First-principles data

According to PBE0, BiSbSe2Te (R3m, #160) (remark: doubtful: the step to a band edge, which was taken from another method's bands, may not hold here) has a calculated smallest direct gap of 0.579 eV. Experiment gives BiSbSe2Te (tetradymite solid solution, R-3m) a band gap of 0.3 eV (77 K, scanning tunneling spectroscopy). At the PET-MAD-S 1.6+D3(BJ) (machine-learned potential) level, 3R-gallium monoselenide ((0001) in-plane biaxial strain of +3%, no out-of-plane cell relaxation) (remark: without LO-TO splitting) shows a top optical phonon of 293 cm⁻¹. In the lab, unstrained GaSe (γ, R3m) shows a highest zone-centre phonon of 307.4 cm⁻¹ (single crystal, 298 K, A1 mode, Raman scattering).